DFT results

Compound  Symmetry  Method  Result  observed
CaSnO2  Pmmn, no. 59  SevenNet-0 (machine-learned potential)  lowest optical phonon frequency at Γ (imaginary shown as negative) 34.70 cm⁻¹  -
L12 LaPb3  Pm-3m, no. 221  LDA  volume per atom 28 Å³ per atom  volume = 30.16 Å³/atom (diffraction)
YSb  P63/mmc, no. 194  TM  volume per atom 29 Å³ per atom  YSb (Fm-3m): volume = 29.28 Å³/atom (diffraction)
Ta2ZrSi6  C222, no. 21  MS-B86bl  DOS near EF (about ±0.2 eV) 0.210 states/eV per atom  -